Simulation summary

SnPS₃ (R-3), sheet, 3-layer-thick film by r2SCAN+rVV10 (remark: doubtful: two programs disagree under rev-vdW-DF2) → mean electron effective mass 0.81 m_e
Mn₂Cr₃AlS₈ (R-3m), neutral missing Mn atom (V_Mn), 28-atom supercell, elemental reference states by SevenNet-l3i5 (machine-learned potential) → formation energy 1.65 eV
Cd3HgSe2Te2 (Cmm2), Bi substituting for Se, 1 in 8 by r2SCAN → lattice constant a 9.079 Å, lattice constant b 9.080 Å, lattice constant c 6.312 Å, mean distance from the doped site to its 4 nearest neighbours 2.844 Å, change in volume per atom 1.454 %
CsLiTlBi (R3m), neutral missing Li atom (V_Li), 32-atom supercell, elemental reference states by r2SCAN+SOC (remark: doubtful: it includes the strain energy of another functional's geometry) → formation energy 0.89 eV
CoPdNi₂ (P4/mmm), Al-on-Co substitution (Al_Co), substituted fraction x = 1/8 by r2SCAN → lattice constant a 2.592 Å, lattice constant c 7.045 Å, mean distance from the doped site to its 12 nearest neighbours 2.517 Å, change in volume per atom 0.604 %
BaScAuTe3 (Cmcm), Se substituting for Te (3-fold site), 1 in 18 by HSE06 → theoretical widest gap near the Fermi level 0.947 eV, theoretical gap between filled and empty levels 0.947 eV
ReO3 (P6/mmm) by vdW-DF-cx (remark: doubtful: it includes the strain energy of another functional's geometry) → formation energy -1.46 eV/atom; vs measured: ReO3 (Pm-3m): formation enthalpy = -611.3 kJ/mol (298 K)
KNaTeBr₆ (P312) by r2SCAN → lattice constant a 7.363 Å, lattice constant c 7.018 Å, density 3.372 g/cm³, mean distance to the nearest neighbour 2.816 Å, shortest distance between two atoms 2.729 Å
B₅P₂AsSb₂ (C2) by SG4 → volume 14.1 Å³/atom
WSTe (Pm), sheet, 2 layers by rVV10 → electron affinity 3.97 eV
GaAl4P2As3 (R3m), (11-20) surface, 5.9 Å film by LDA (remark: doubtful: it includes the strain energy of another functional's geometry) → surface energy 0.99 J/m2
Hf₄BN₂ (Cmcm), neutral missing Hf atom (V_Hf) (next to 2 B and 3 N), 42-atom supercell, elemental reference states by PBEsol → formation energy 3.90 eV
BaIrRhP2 (I-4m2) by OFR2 → theoretical band gap 0.00 eV
VRh₂Ga (I4/mmm) by r2SCAN → density of states within about 0.2 eV of the Fermi level 0.615 states/eV per atom, mean Fermi velocity 3.441 10⁵ m/s, spin polarisation near the Fermi level 45.93 %, largest spin moment on one atom 0.876 μB
Nb₈AsP₇ (Cmm2), neutral As on the P site (As_P) (site 4 of 4), calculated in a cell of 32 atoms by PBEsol → density of states within about 0.4 eV of the Fermi level 0.264 states/eV per atom
WB₂ (R-3m), (11-20) surface, 6.0 Å slab by PBEsol → theoretical band gap 0.00 eV; vs measured: bulk WB2 (P63/mmc): band gap = 0 eV (metallic, no gap)
InGa₄Te₇ (Pmn2₁), Cd-on-Ga substitution (Cd_Ga) (site 2 of 2), substituted fraction x = 1/8 by PET-OMat-S (machine-learned potential) → substitution energy 0.16 eV
In4As3PS8Se8 (C2) by PET-OMat-S+D3(BJ) (machine-learned potential) → shear modulus (Hill average) 10.19 GPa, Young's modulus (Hill average) 26.30 GPa, highest zone-centre vibration of the computed cell 530.5 cm⁻¹, energy of mixing from InPS2Se2 and InAsS2Se2 in the C2 structure 0.360 meV/atom, Poisson's ratio (Hill average) 0.290, longitudinal speed of sound in a polycrystal 2.852 km/s
CuBSe2 (Pna21), (010) surface, 3.7 Å film by HSE06 → electron affinity 3.61 eV
ZrPtSSe₃, Sn-on-Zr substitution (Sn_Zr) in a sheet, substituted fraction x = 1/6 by r2SCAN → substitution energy 3.29 eV
TaNb₂Fe₈Al (P3m1), Cu-on-Fe substitution (Cu_Fe) (site 2 of 4), substituted fraction x = 1/24 by vdW-DF2 → density of states within about 0.4 eV of the Fermi level 1.181 states/eV per atom, spin polarisation near the Fermi level -2.00 %, net spin moment of the cell 27.54 μB, largest spin moment on one atom 1.503 μB
Ti5Ge3 (P63/mcm), Fe substituting for Ti (8-fold site), 1 in 20 by PBEsol → substitution energy 1.09 eV
CsAgCl3 (I4/mmm), neutral Ag vacancy (6-fold site), 40-atom cell, from the pure elements by PBEsol → formation energy 1.41 eV
Hf₂MnIr (Fm-3m), neutral missing Hf atom (V_Hf), calculated in a cell of 32 atoms by MS-B86bl → density of states within about 0.4 eV of the Fermi level 0.580 states/eV per atom
Ba₃PtPd₄Au₄ (P2) by HSE06 → volume 21.7 Å³/atom
L12 NbRh₃, (311) surface, 5.8 Å slab by HSE06 (remark: doubtful: it includes the strain energy of another functional's geometry) → surface energy 2.92 J/m2
Hf2TaNbGe2 (Immm), (001) surface, 22.0 Å film by r2SCAN+SOC → density of states within about 0.2 eV of the Fermi level 0.513 states/eV per atom
In5GaSb6 (P2), neutral Ga-on-In antisite (site 3 of 3), 24-atom cell, from the pure elements by optPBE-vdW → formation energy 0.01 eV
Sr₃Sn₄Sb (I4/mcm), Ba-on-Sr substitution (Ba_Sr) (11-fold site), substituted fraction x = 1/12 by HISS → density of states within about 0.4 eV of the Fermi level 0.401 states/eV per atom
Ta₂Mo (P-3m1), (10-10) surface, 11.9 Å slab by r2SCAN → work function 4.02 eV
V₈Au (I4/mmm) by PET-OMat-S (machine-learned potential) → volume 13.9 Å³/atom
Mg₂SeTe (R-3m), (11-20) surface, 12.1 Å slab by HISS → theoretical band gap 1.93 eV